{"formula": "CuTi2P3", "sg": "P-4m2", "xc": "r2SCAN", "lattice parameter along the a axis [angstrom]": 3.392, "c lattice constant [angstrom]": 7.545, "volumetric mass density [g/cm3]": 4.824, "mean nearest-neighbour distance [angstrom]": 2.466, "average nearest-neighbor distance around P (CN = 5) [angstrom]": 2.502}
{"formula": "Al2WO6", "sg": "P-31m", "case": "under 2.5 GPa pressure", "xc": "r2SCAN", "lattice parameter along the a axis [angstrom]": 4.741, "c lattice constant [angstrom]": 4.261, "volumetric mass density [g/cm3]": 6.684, "mean nearest-neighbour distance [angstrom]": 1.891, "shortest W–neighbor distance in the first coordination shell [angstrom]": 1.922, "distance from tungsten to the furthest atom in its first coordination sphere [angstrom]": 1.922}
{"formula": "InAl3As2Sb2", "sg": "Cm", "xc": "HSE06", "lattice parameter along the a axis [angstrom]": 15.70, "lattice constant b [angstrom]": 4.263, "c lattice constant [angstrom]": 7.352, "volumetric mass density [g/cm3]": 4.477, "mean nearest-neighbour distance [angstrom]": 2.544, "interaxial angle β in the conventional cell [degrees]": 117.4}
{"formula": "Na2CdZn3AlGaS8", "sg": "P1", "xc": "PBEsol", "lattice parameter along the a axis [angstrom]": 6.400, "lattice constant b [angstrom]": 6.680, "c lattice constant [angstrom]": 8.122, "volumetric mass density [g/cm3]": 3.384, "mean nearest-neighbour distance [angstrom]": 2.340}
{"formula": "SnSb2Te4", "sg": "R-3m", "case": "-0.5% uniaxial strain parallel to [1-100]", "experiment": "unstrained SnSb2Te4 (R-3m): a = 4.296, c = 41.542 Å (powder X-ray diffraction at room temperature); unstrained SnSb2Te4 (trigonal, R-3m): density = 6.493 g/cm³ (calculated from lattice parameters)", "xc": "r2SCAN+rVV10", "lattice parameter along the a axis [angstrom]": 4.318, "c lattice constant [angstrom]": 42.23, "volumetric mass density [g/cm3]": 6.356, "mean nearest-neighbour distance [angstrom]": 3.050, "shortest Sn–neighbor distance in the first coordination shell [angstrom]": 3.124, "distance from tin to the furthest atom in its first coordination sphere [angstrom]": 3.127}
{"formula": "ZrTaSeTe3", "sg": "P3m1", "case": "+0.5% isotropic strain within the (0001) plane", "xc": "r2SCAN+D3(BJ)", "lattice parameter along the a axis [angstrom]": 3.805, "c lattice constant [angstrom]": 13.27, "volumetric mass density [g/cm3]": 7.325, "mean nearest-neighbour distance [angstrom]": 2.777, "shortest Zr–neighbor distance in the first coordination shell [angstrom]": 2.673, "distance from zirconium to the furthest atom in its first coordination sphere [angstrom]": 2.894}
{"formula": "CaCoRuGe2", "sg": "I-4m2", "xc": "r2SCAN", "lattice parameter along the a axis [angstrom]": 4.091, "c lattice constant [angstrom]": 10.20, "volumetric mass density [g/cm3]": 6.716, "mean nearest-neighbour distance [angstrom]": 2.538}
{"formula": "GeBi4Te7", "sg": "P-3m1", "case": "-2% isotropic strain within the (0001) plane", "experiment": "unstrained GeBi4Te7 (GeSb4Te7 type, trigonal, P-3m1): a = 4.36 Å; unstrained GeBi4Te7 (hexagonal, P-3m1): density = 7.61 g/cm³", "xc": "r2SCAN+rVV10", "lattice parameter along the a axis [angstrom]": 4.272, "c lattice constant [angstrom]": 24.94, "volumetric mass density [g/cm3]": 7.591, "mean nearest-neighbour distance [angstrom]": 3.038, "shortest Te–neighbor distance in the first coordination shell [angstrom]": 2.977, "distance from tellurium to the furthest atom in its first coordination sphere [angstrom]": 3.250}
{"formula": "Sc2InAl2N5", "sg": "C2/m", "case": "+2% isotropic strain within the (001) plane", "xc": "r2SCAN", "lattice parameter along the a axis [angstrom]": 10.36, "lattice constant b [angstrom]": 3.169, "c lattice constant [angstrom]": 7.631, "volumetric mass density [g/cm3]": 5.082, "mean nearest-neighbour distance [angstrom]": 2.075, "shortest N–neighbor distance in the first coordination shell [angstrom]": 2.020}
{"formula": "CsRbNa2Ti2O6", "sg": "Amm2", "case": "+3.6% uniaxial strain parallel to [100]", "xc": "r2SCAN", "lattice parameter along the a axis [angstrom]": 5.789, "lattice constant b [angstrom]": 5.939, "c lattice constant [angstrom]": 10.91, "volumetric mass density [g/cm3]": 4.037, "mean nearest-neighbour distance [angstrom]": 2.134, "shortest Cs–neighbor distance in the first coordination shell [angstrom]": 2.963}
{"formula": "Mg4RhNi", "sg": "I422", "xc": "r2SCAN", "lattice parameter along the a axis [angstrom]": 6.172, "c lattice constant [angstrom]": 5.540, "volumetric mass density [g/cm3]": 4.073, "mean nearest-neighbour distance [angstrom]": 2.652}
{"formula": "chi-WCo3", "case": "-2% isotropic strain within the (0001) plane", "experiment": "unstrained WCo3 (P63/mmc): a = 5.12, c = 4.116 Å (quoted from experiment)", "xc": "r2SCAN", "lattice parameter along the a axis [angstrom]": 4.952, "c lattice constant [angstrom]": 4.158, "volumetric mass density [g/cm3]": 13.57, "mean nearest-neighbour distance [angstrom]": 2.432, "shortest W–neighbor distance in the first coordination shell [angstrom]": 2.476, "distance from tungsten to the furthest atom in its first coordination sphere [angstrom]": 2.542}